Simulation summary

Calculations on ordered LiCl0.8Br0.2 [I4/mmm, tetragonal] with PBEsol0 yield a calculated smallest direct gap of 7.958 eV.
Calculations on Mg6CdZnO8 [P4/mmm, tetragonal] with HSE06 yield a calculated smallest direct gap of 4.962 eV.
Calculations on a sheet of Hg6Si2O7 (+1.2% uniaxial strain along a shortest lattice vector) with LDA yield a calculated smallest direct gap of 2.378 eV.
With PBE, we obtain for perovskite CsCdF3 (biaxial ε_∥ = -1.6%, (001) plane) a calculated smallest direct gap of 4.228 eV.
With r2SCAN, we obtain for SnWO5 [Pm, monoclinic] (biaxial ε_∥ = +2.25%, (010) plane) a calculated smallest direct gap of 2.190 eV.
With PBEsol, we obtain for ScIn2GaN4 [Cm, monoclinic] a calculated smallest direct gap of 0.992 eV.
Calculations on La2YLuO6 [Pm, monoclinic] with rev-vdW-DF2 yield a calculated smallest direct gap of 4.273 eV.
Calculations on PbF2 [P42/mnm] (at 2.5 GPa) with PBE yield a calculated smallest direct gap of 3.821 eV. Experimentally, PbF2 (Fm-3m) at ambient pressure has a band gap of 5.84 eV (298 K, reflectance).
With HSE06@PBE, we obtain for Li2TaNbS6 [R3, rhombohedral] a calculated smallest direct gap of 1.419 eV.
Calculations on ordered AlAs0.5Sb0.5 [P-4m2, tetragonal] (uniaxial [100] strain of -1%) with PBEsol yield a calculated smallest direct gap of 0.604 eV.
Calculations on ordered MoS1.25Se0.75 [Pm, monoclinic] (biaxial ε_∥ = +1.6%, (001) plane) with HSE06@PBE yield a calculated smallest direct gap of 1.703 eV.
With LDA, we obtain for GeSi5N8 [Pm] (+2% biaxial strain in the (001) plane, other dimensions held) a calculated smallest direct gap of 3.910 eV.
With GW (G0W0@PBEsol), we obtain for hexagonal ZnSe a calculated smallest direct gap of 2.359 eV. In the lab, ZnSe (P63mc) shows a band gap of 2.8 eV (wurtzite, 300 K, direct).
With HSE06@PBE, we obtain for β-Si3N4 (uniaxial [1-100] strain of +3.6%) a calculated smallest direct gap of 5.918 eV. Experimentally, unstrained Si3N4 (Fd-3m) has a band gap of 4.85 eV (powder, soft X-ray emission and absorption).
Calculations on α-PtO2 [P-3m1] with rVV10 yield a calculated smallest direct gap of 1.784 eV.
Calculations on ZrSiC2 [P63mc] (+3% biaxial strain in the (0001) plane, other dimensions held) with HSE06 yield a calculated smallest direct gap of 1.700 eV.
Calculations on SnBr2 [Pnma] (-2.4% biaxial strain in the (001) plane) with LDA yield a calculated smallest direct gap of 2.243 eV. Experimentally, unstrained SnBr2 (Pnma) has a band gap of 3.4 eV (powder, 300 K, diffuse reflectance).
With rSCAN, we obtain for Ge5SiN8 [Pm] a calculated smallest direct gap of 2.788 eV.
With GW (G0W0@PBE), we obtain for AlCl3 [C2/m, monoclinic] (uniaxial strain ∥ [010]: +1%, transverse dimensions constant) a calculated smallest direct gap of 7.940 eV.
With GLLB-SC, we obtain for a 2D sheet of SnGeBi4Se8 a calculated smallest direct gap of 1.359 eV.
Calculations on GaBAs2 [R3m, rhombohedral] with TASK yield a calculated smallest direct gap of 0.830 eV.
Calculations on Al3Ga2P3Sb2 [R3m] with HSEsol yield a calculated smallest direct gap of 0.453 eV.
With HSE06, we obtain for WMoSe2Te2 [P3m1, trigonal] a calculated smallest direct gap of 1.639 eV.
Calculations on InAlAsSb [Pmm2, orthorhombic] (biaxial ε_∥ = +1.2%, (001) plane) with PBE (remark: doubtful: the gap is so narrow that the bands may be crossed or inverted) yield a calculated smallest direct gap of 0.103 eV.